First-principles data

HISS run on tetragonal ScPt3Al2 (P4/mmm, No. 123) finished: computed band gap = 0.00 eV
PBE0-1/3 run on hexagonal SiGe (P-6m2, No. 187), (0001) plane strained biaxially by +0.5% finished: computed band gap = 2.04 eV [experiment: Si0.5Ge0.5 (alloy, amorphous): optical gap 1.43 eV (film, hydrogenated a-Si,Ge:H, about 50 at.% Ge, magnetron sputtered, Tauc plot)]
HSE run on tetragonal NbRh2Hg (I4/mmm, No. 139), (001) plane strained biaxially by +2% finished: computed band gap = 0.00 eV
r²SCAN run on tetragonal MnAlSi (I4/mmm, No. 139) finished: computed band gap = 0.00 eV
HSE run on tetragonal Ta8AlGaGe2 (P422, No. 89), (001) plane strained biaxially by +1.2% finished: computed band gap = 0.00 eV
r²SCAN run on trigonal BeZn3Te4 (P3m1, No. 156) finished: computed band gap = 2.09 eV
HSEsol run on rhombohedral Ir2PtAl4 (R-3m, No. 166) finished: computed band gap = 0.00 eV
HLE17 run on ZnGaAlS4 (I-4) finished: computed band gap = 3.73 eV
r²SCAN run on triclinic MgHg3Zn2S2Se4 (P1, No. 1) finished: computed band gap = 0.66 eV
GW (G0W0 from r2SCAN) run on trigonal Ga2AlPAs2 (P3m1, No. 156), (0001) plane strained biaxially by +0.75% finished: computed band gap = 1.98 eV
HSE run on rhombohedral CdBi2HfO6 (R3, No. 146), fixed MgBi2HfO6 cell finished: computed band gap = 4.16 eV
GAM run on V6WSn (Pm-3) finished: computed band gap = 0.00 eV
HSE run on orthorhombic VRh2Ir (Ama2, No. 40) finished: computed band gap = 0.00 eV
HSE run on trigonal MgZn7S7Se (P3m1, No. 156) finished: computed band gap = 2.95 eV
DD-RSH-CAM run on rhombohedral BaSrAsI (R3m, No. 160) finished: computed band gap = 2.54 eV
HSE run on tetragonal Cu2AgAl3 (P4/mmm, No. 123) finished: computed band gap = 0.00 eV
HSE run on orthorhombic CdSn3O4 (Pmm2, No. 25), fixed MgSn3O4 cell finished: computed band gap = 0.00 eV
r2SCAN+SOC run on rhombohedral TlSbF6 (R-3, No. 148) finished: computed band gap = 4.89 eV
r2SCAN+rVV10 run on La2CoSn (R3m) finished: computed band gap = 0.00 eV
HSE run on Cu2GaAlTe4 (I-4) finished: computed band gap = 1.57 eV [experiment: Cu2GaAlTe4 (alloy, I-42d): band gap 1.45 eV (nanostructure)]
r2SCAN+D3(BJ) run on tetragonal Li2Au2TiS4 (I-42m, No. 121) finished: computed band gap = 1.20 eV
HSE06+D3(BJ) run on monoclinic BiSAt (P2_1/m, No. 11), uniaxial strain ε = +3% along [100] finished: computed band gap = 1.84 eV
DD-RSH-CAM run on trigonal LaZrBiO6 (P312, No. 149) finished: computed band gap = 4.61 eV
HSE06+D3(BJ) run on triclinic As4S3O (P1, No. 1), (001) plane strained biaxially by -3% finished: computed band gap = 1.22 eV